First-principles data

At the HISS level, YAlF6 (space group Fm-3m) shows a V/N of 15.7 Å3/atom. At the r²SCAN level, CsCl-type MnPd ((001)-plane biaxial strain: +1.2%) (remark: not the ground state) shows a lowest zone-center optical phonon frequency (negative if imaginary) of 201.3 1/cm. At the DD-r²SCANH level, YAuSSe (space group Cmm2) shows a calculated bandgap energy of 1.18 eV. At the r²SCAN+rVV10 level, Hf3Pt2SSe9 (space group P3m1) (remark: without LO-TO splitting) shows a top zone-centre optical mode of 306 1/cm. At the SCAN level, 2H-VSe2 (space group P63/mmc) shows a net spin moment of 0.33 μB/atom. According to PET-MAD-S 1.6 (machine-learned potential), NaAgYInI6 (space group R3) ((0001)-plane biaxial strain: -1%) (remark: without LO-TO splitting) has a top zone-centre optical mode of 163 1/cm. At the HSE level, Cd2Sn2AsP3 (space group C2) shows a ⟨d_NN⟩ (Sn site, 4-fold coordination) of 2.544 Å. At the GGA-PBEsol level, hexagonal InFeO3 (space group P63/mmc) (at a pressure of 6 GPa) (remark: not the ground state; doubtful) shows a V/N of 10.8 Å3/atom. Experimentally, InFeO3 (P63/mmc) at ambient pressure has a volume of 11.67 Å³/atom (296 K, diffraction). At the HSE level, LaPtSi (space group I41md) shows a calculated bandgap energy of 0.00 eV. Experimentally, it has a band gap of 0 eV (tI12, a metal, no gap). According to GGA-PBEsol, MgAgAs-type TiPtGe has a calculated bandgap energy of 0.89 eV. According to mBJ, BSeF (space group Amm2) (same cell size and shape as BSF) has a calculated bandgap energy of 3.40 eV. According to HSE06+D3(BJ), NaTaOCl4 (space group C2) has a lowest zone-center optical phonon frequency (negative if imaginary) of 19.64 1/cm. According to r²SCAN+D3(BJ)-ATM, LuBi2O4Cl (space group P4/mmm) has a calculated lowest direct band-gap energy E_dir of 2.073 eV. At the HSE level, GeSi5C2 (space group Amm2) (at a pressure of 4.5 GPa) (remark: without LO-TO splitting) shows a top zone-centre optical mode of 675 1/cm. At the HSE03 level, SnGe5Si2 (space group Cmm2) shows a V/N of 23.6 Å3/atom. At the GGA-PBEsol level, HfWAu8 (space group Cmmm) shows a calculated bandgap energy of 0.00 eV. According to r²SCAN+D3(BJ)-ATM, Li2ScGaTe4 (space group I-4) has a V/N of 31.4 Å3/atom. According to r²SCAN, TaNbCo4Al6 (space group I4/mmm) (remark: without LO-TO splitting) has a top zone-centre optical mode of 408 1/cm. At the r²SCAN level, Ta3W6NbCo2 (space group Immm) shows a net spin moment of 0.29 μB/atom. At the PET-OMat-S (machine-learned potential) level, Ba3P2O2Se6 (space group P-3m1) (+1.5% biaxial strain in the (0001) plane) shows a V/N of 29.6 Å3/atom. According to r²SCAN, Zr3AgZn2 (space group P4/mmm) ((001)-plane biaxial strain: -0.8%) has a lowest zone-center optical phonon frequency (negative if imaginary) of 79.01 1/cm. At the r²SCAN level, 4H-ZnS (remark: without LO-TO splitting) shows a top zone-centre optical mode of 340 1/cm. Experiment gives ZnS (F-43m) a highest zone-centre phonon of 276.9 cm⁻¹ (inelastic neutron scattering at room temperature). According to HSE, MoPt (space group P21/m) (remark: doubtful: it includes the strain energy of another functional's geometry) has a formation enthalpy of -0.19 eV per atom. At the r²SCAN level, Ru3Al5 (space group P2/m) shows a ⟨d_NN⟩ (Ru site, 12-fold coordination) of 2.711 Å.